First-principles data

When ilmenite-type nickel(II) titanate (at 8 GPa) is calculated with hybrid DFT (HSE06), the net magnetic moment μ is 0.4 μB/atom. In the lab, NiTiO3 (R-3) at ambient pressure shows a saturation moment per atom of 0.446 μB (in a saturating field, 1.5 K, pulsed-field magnetisation).
We ran MS-B86bl on AgCo$_{2}$Cu$_{2}$In [P3m1, no. 156] and found that its net magnetic moment μ is 0.5 μB/atom.
We ran TM on Eu2SiN2O2 [P-3m1] (at 2 GPa) and found that its net magnetic moment μ is 1.7 μB/atom.
We ran mBEEF on GdF$_{3}$ (gadolinium fluoride) [P6$_{3}$/mmc, no. 194] and found that its net magnetic moment μ is 1.8 μB/atom. In experiments on GdF3 (Pnma), the saturation moment per atom is 1.75 μB (powder, 2 K, VSM magnetometry).
When CoIrLaO$_{6}$ [P312, no. 149] is calculated with DFT (PBEsol), the net magnetic moment μ is 0.3 μB/atom.
When Mn$_{5}$Zn [Cmmm, no. 65] is calculated with DFT (r2SCAN) (remark: doubtful), the net magnetic moment μ is 0.4 μB/atom.
We ran hybrid DFT (HSE06) on MnO$_{4}$V [Pmc2$_{1}$, no. 26] and found that its net magnetic moment μ is 0.7 μB/atom.
We ran r²SCAN+D3(BJ) on HfS$_{8}$Sn$_{2}$V [P3m1, no. 156] (-0.5% biaxial strain in the (0001) plane) and found that its net magnetic moment μ is 0.1 μB/atom.
We ran hybrid DFT (HSE06) on BeMnSe$_{2}$ [P$\bar{4}$m2, no. 115] (spins parallel) and found that its net magnetic moment μ is 1.2 μB/atom.
We ran v2-sregTM on TiW2Mo3Co7 [R3m] and found that its net magnetic moment μ is 0.2 μB/atom.
When Ag$_{3}$CrTe$_{4}$ [P$\bar{4}$3m, no. 215] is calculated with TASK, the net magnetic moment μ is 0.1 μB/atom.
When CuSnU [P6$_{3}$/mmc, no. 194] (+2% biaxial strain in the (0001) plane) is calculated with DFT (PBEsol), the net magnetic moment μ is 0.9 μB/atom.
We ran DFT (PBEsol) on Ag$_{3}$CrPt$_{4}$ [I4/mmm, no. 139] and found that its net magnetic moment μ is 0.4 μB/atom.
We ran MS1 on CaV2O4 [Fd-3m] and found that its net magnetic moment μ is 0.6 μB/atom.
When Ge$_{3}$Ta$_{3}$TiV$_{2}$ [Amm2, no. 38] (+4.5% shear strain between [001] and [100]) is calculated with DFT (r2SCAN), the net magnetic moment μ is 0.3 μB/atom.
We ran DFT (PBEsol) on Co5Pd2Ni5 [C2/m] and found that its net magnetic moment μ is 1.0 μB/atom.